Compound & Symmetry & Case & Functional & Remark & Result & expt. \\
\hline
corundum-type Mg4O9Ta2 & - & - & DFT-r2SCAN & - & volume 10.7 Å³ per atom & volume = 10.82 Å³/atom (diffraction) \\
AlIn2N4Y & #156 & - & DFT-r2SCAN & - & computed smallest direct gap 1.187 eV & - \\
BiO2SbTe2 & #65 & under 6 GPa & DFT-PBE & - & longest distance from O to its first shell of neighbours 2.260 Å; change in volume -7.626 % & - \\
FeW & #65 & uniaxially strained by +1% along [001] & EAM (force field) & - & volume 13.9 Å³ per atom & - \\
CrN3VW & #156 & in the TaWCrN3 lattice & DFT-r2SCAN & - & net magnetic moment 0.66 μB per atom & - \\
Pt2Si2Th & #129 & -2% (001) biaxial strain & DFT-r2SCAN & - & computed band gap 0.00 eV & - \\
Co3PtRh & #160 & -0.8% (0001) biaxial strain & MACE-MPA-0 (machine-learned potential) & - & volume 12.8 Å³ per atom & - \\
iron triantimonide skutterudite & - & - & DFT-PBEsol & - & density 7.560 g/cm³; mean distance to the nearest neighbour 2.511 Å; lattice constant a 9.045 Å; mean distance from the Fe site to its 6 nearest neighbours 2.511 Å & a = 9.212 Å (skutterudite) \\
MnCr2O4 (manganese chromite) & #109 & -1.5% (100) biaxial strain & DFT-PBEsol & - & volume 10.2 Å³ per atom & unstrained MnCr2O4 (Fd-3m): volume = 10.72 Å³/atom (diffraction) \\
O8Si3Sn & #42 & under 4 GPa & DFT (LDA) & doubtful & hole mass (harmonic mean over directions) 2.056 m_e & - \\
BaCdCr4O8 & #44 & - & DFT-r2SCAN & - & largest spin moment on one atom 2.890 μB & - \\
Ni7PtSi8 & #8 & - & DFT-PBE & - & lattice constant a 11.39 Å; lattice constant b 6.745 Å; lattice constant c 5.264 Å; density 6.819 g/cm³; mean distance to the nearest neighbour 2.304 Å; β of the conventional cell 90.12 ° & - \\
Au2CsGe8Rb5 & #25 & -0.8% (001) biaxial strain & DFT-PBEsol & - & volume 32.2 Å³ per atom & - \\
HfNBr (hafnium nitride bromide) & #59 & - & PBE+D3(BJ) & - & longest distance from Hf to its first shell of neighbours 2.128 Å & - \\
Au4Ni & #229 & - & DFT-PBEsol & - & density 15.28 g/cm³; mean distance to the nearest neighbour 2.463 Å; lattice constant a 5.688 Å; mean distance from the Au site to its 2 nearest neighbours 2.463 Å & - \\
Cd4Ni & #139 & - & DFT-r2SCAN & - & volume 21.9 Å³ per atom & - \\
Cd3HgTe4 & R3m & - & DFT-PBE & - & formation energy -0.38 eV per atom & - \\
Cu2ScTi & #123 & -2.4% (001) biaxial strain & DFT (LDA) & - & density of states within about 0.2 eV of the Fermi level 1.229 states/eV per atom; mean Fermi velocity 2.287 10⁵ m/s; spin polarisation near the Fermi level 8.19 %; largest spin moment on one atom 0.313 μB & - \\
Hf2N5VZr2 & #166 & - & DFT-PBEsol & - & lattice constant a 3.157 Å; lattice constant c 38.16 Å; density 9.989 g/cm³; mean distance to the nearest neighbour 2.203 Å & - \\
C2Mn5 & #15 & +3% (001) biaxial strain & DFT-PBEsol & - & volume 9.1 Å³ per atom & unstrained C2Mn5 (C2/c): volume = 9.66 Å³/atom (298 K, diffraction) \\
Cd2S5Zn3 & #160 & +1.2% (0001) biaxial strain & DFT-PBEsol & - & mean electron effective mass 0.14 electron masses & - \\
Cu2GaInO4 & #58 & biaxially strained by +2% in the (100) plane, cell otherwise fixed & BLYP & - & energy relative to the unstrained cell 9.756 meV/atom; mean in-plane stress, positive in tension 5.547 GPa & - \\
rocksalt hafnium nitride & #225 & - & DFT (LDA) & - & volume 11.1 Å³ per atom & volume = 11.53 Å³/atom (diffraction) \\
SeTeW & - & sheet & Stillinger-Weber (force field) & without LO-TO splitting & highest zone-center phonon frequency 343 cm⁻¹ & - \\